Simulation summary

With DFT (r2SCAN), we obtain for MnPtCo₄ in Cmmm a volume of 12.1 Å³/atom.
With SevenNet-0 (machine-learned potential), we obtain for L10 FeNi in P4/mmm (at 4 GPa) a volume of 11.0 Å³/atom. Measurements on FeNi (P4/mmm) at ambient pressure find a volume of 11.49 Å³/atom (diffraction).
With hybrid DFT (HSE06), we obtain for Be₂Ge₂P₃Bi in C2 a volume of 19.5 Å³/atom.
Calculations on Y₃ScAl₄ in Im-3m with DFT (r2SCAN) yield a volume of 22.4 Å³/atom.